In experiments on SnSe2 (P-3m1), the smallest direct gap is 1.62 eV (optical measurement). When SnSe2 in Pbcn is calculated with LMBJ (remark: doubtful: the gap is so narrow that the bands may be crossed or inverted), the calculated smallest direct gap is 0.071 eV.
We ran r2SCAN-L on MoNi7 in Fm-3m (-4.5% biaxial strain in the (001) plane) (remark: doubtful: the average over energy may be far from the value at the Fermi level itself, and can even change the other way) and found that its density of states within about 0.2 eV of the Fermi level is 1.145 states/eV per atom.
When Cu3Ag in P63/mmc is calculated with MS-PBEl, the volume is 12.8 Å³/atom.
When SrCd2Pt in Cmcm is calculated with PET-OMat-S (machine-learned potential), the lowest optical phonon at the zone centre (negative if imaginary) is 49.88 cm⁻¹.
When NbSBr2 in C2 is calculated with DFT-LDA, the volume is 24.4 Å³/atom.
When MnFe5In4 in P4/mmm is calculated with PBEsol+SOC, the net moment is 1.18 μB/atom.
We ran r2SCAN meta-GGA on Cu7Sn3 in C2/m (+3% uniaxial strain along [001]) and found that its density of states within about 0.2 eV of the Fermi level is 0.292 states/eV per atom.
We ran AM05 on BiTl2FeO6 in P1 (spins 120° spiral) and found that its net moment is 0.00 μB/atom.